{"formula": "Lu3Zn2Ga", "sg": "P4/mmm", "xc": "r2SCAN+D3(BJ)-ATM", "average volume per atom [Å³ per atom]": 20.5}
{"formula": "trigonal BAl3N3Sb", "sg": "P3m1, no. 156", "xc": "rev-vdW-DF2", "density of states within about 0.2 eV of the Fermi energy [states/eV per atom]": 0.173}
{"formula": "orthorhombic SnGe5", "sg": "Imm2, no. 44", "xc": "GFN1-xTB (tight binding)", "remark": "without LO-TO splitting", "ω_max(Γ) [1/cm]": 243}
{"formula": "GeSi4C5", "sg": "I-4m2", "xc": "GFN1-xTB (tight binding)", "remark": "doubtful", "directional harmonic mean hole mass ⟨1/m_h*⟩⁻¹ [m_e]": 0.709}
{"formula": "rhombohedral ordered In0.4Ga0.6P0.6As0.4", "sg": "R3m, no. 160", "xc": "PET-OMAD-S (machine-learned potential)", "lowest q = 0 optical phonon frequency ν_opt (minus sign if imaginary) [1/cm]": 35.82, "κ_l,avg (300 K) [W/(m·K)]": 15.43, "lattice thermal conductivity κ_⊥ (normal to c) at 300 K [W/(m·K)]": 18.22, "lattice thermal conductivity κ_L along c at 300 K [W/(m·K)]": 9.835, "isotopically pure lattice thermal conductivity κ_pure at 300 K, averaged over x, y and z [W/(m·K)]": 15.61}
{"formula": "LaFe2SiP", "sg": "I4mm", "xc": "vdW-DF-cx", "density of states within about 0.2 eV of the Fermi energy [states/eV per atom]": 0.575}
{"formula": "trigonal Fr2CaZnI6", "sg": "P-3m1, no. 164", "xc": "DFT (r2SCAN)", "remark": "without LO-TO splitting", "ω_max(Γ) [1/cm]": 213}
{"formula": "monoclinic Rh3PtGa2", "sg": "P2/m, no. 10", "case": "(001) biaxial strain, ε = +2%", "xc": "DFT (PBEsol)", "density of states within about 0.2 eV of the Fermi energy [states/eV per atom]": 0.717, "E_strained − E_unstrained [meV atom⁻¹]": 12.46, "mean in-plane stress σ_∥ (positive = tensile) [GPa]": 6.844}
{"formula": "trigonal Co3NiCu8", "sg": "P-3m1, no. 164", "xc": "DFT (PBEsol)", "C13 [GPa]": 105.0, "C33 [GPa]": 329.2, "C44 [GPa]": 62.71, "max. Γ phonon freq. (computed cell) [1/cm]": 283.0, "largest single-site spin moment (m_max) [μB]": 1.500, "NiCu2–CoCu2 mixing energy (P-3m1 endmembers as reference) [meV atom⁻¹]": 7.910}
{"formula": "orthorhombic HfWSi", "sg": "Ima2, no. 46", "xc": "DFT (PBEsol)", "average volume per atom [Å³ per atom]": 16.0}
{"formula": "ilmenite-type sodium metaniobate", "case": "(0001) biaxial strain, ε = -1%", "xc": "PBE0", "calculated minimum direct energy gap [eV]": 6.490, "measured": "unstrained NaNbO3 (Pbcm): smallest direct gap = 4.45 eV (295 K, spectroscopic ellipsometry)"}
{"formula": "tetragonal YCuTl5", "sg": "P4/mmm, no. 123", "xc": "hybrid DFT (HSE06)", "C33 [GPa]": 74.50, "C44 [GPa]": 6.95, "polycrystalline Poisson's ratio ν (Hill average)": 0.386, "polycrystalline longitudinal sound velocity [km s⁻¹]": 2.411, "transverse elastic wave velocity in the polycrystal [km s⁻¹]": 1.040, "θ_D^el [K]": 118.8}
{"formula": "monoclinic Hg6S5Se", "sg": "C2/m, no. 12", "xc": "SevenNet-l3i5 (machine-learned potential)", "remark": "without LO-TO splitting", "ω_max(Γ) [1/cm]": 230}
{"formula": "tetragonal Li7O2Cl3", "sg": "I4/mmm, no. 139", "xc": "DFT (r2SCAN)", "remark": "without LO-TO splitting", "ω_max(Γ) [1/cm]": 610}
{"formula": "monoclinic MgZn2AsClI2", "sg": "Pm, no. 6", "xc": "DFT (r2SCAN)", "density [g/cm³]": 4.084, "mean nearest-neighbour distance [angstrom]": 2.483, "lattice parameter a [angstrom]": 6.983, "unit-cell parameter b [angstrom]": 4.167, "c [angstrom]": 7.256, "lattice parameter β (conventional cell) [deg]": 90.60}
{"formula": "rhombohedral Pt2Co3", "sg": "R-3m, no. 166", "xc": "EAM (force field)", "C44 [GPa]": 56.85, "polycrystalline Poisson's ratio ν (Hill average)": 0.365, "polycrystalline longitudinal sound velocity [km s⁻¹]": 4.420, "transverse elastic wave velocity in the polycrystal [km s⁻¹]": 2.037, "θ_D^el [K]": 293.6}
{"formula": "tetragonal Au3Pt", "sg": "I4/mmm, no. 139", "xc": "DFT (PBEsol)", "ρ_0λ within the basal plane [10⁻¹⁶ Ω m²]": 11.27, "out-of-plane (c-axis) ρλ product [10⁻¹⁶ Ω m²]": 9.655}
{"formula": "BaSi4O9", "sg": "P-6c2", "xc": "SevenNet-0 (machine-learned potential)", "average volume per atom [Å³ per atom]": 12.7}
{"formula": "Sn3S2Se", "sg": "P4/mmm", "xc": "DFT (r2SCAN)", "density [g/cm³]": 5.439, "mean nearest-neighbour distance [angstrom]": 2.911, "lattice parameter a [angstrom]": 4.158, "c [angstrom]": 17.63, "avg. NN distance at the Sn site (6 neighbors) [angstrom]": 2.940}
{"formula": "rhombohedral La4Hg3Ga", "sg": "R-3m, no. 166", "xc": "optB88-vdW", "average volume per atom [Å³ per atom]": 28.7}
{"formula": "trigonal ordered Hf0.5Ti1.5SiC3", "sg": "P3m1, no. 156", "xc": "hybrid DFT (HSE06)", "calculated bandgap [eV]": 1.39}
{"formula": "cubic MnV4W", "sg": "F-43m, no. 216", "xc": "MACE-MPA-0 (machine-learned potential)", "formation energy [eV atom⁻¹]": 0.08}
{"formula": "monoclinic Cu3ScAl2O6", "sg": "C2/m, no. 12", "xc": "DFT (PBEsol)", "low-frequency dielectric constant": 11.9}
{"formula": "ZrCuPdAl", "sg": "F-43m", "xc": "DFT (LDA)", "average volume per atom [Å³ per atom]": 15.1}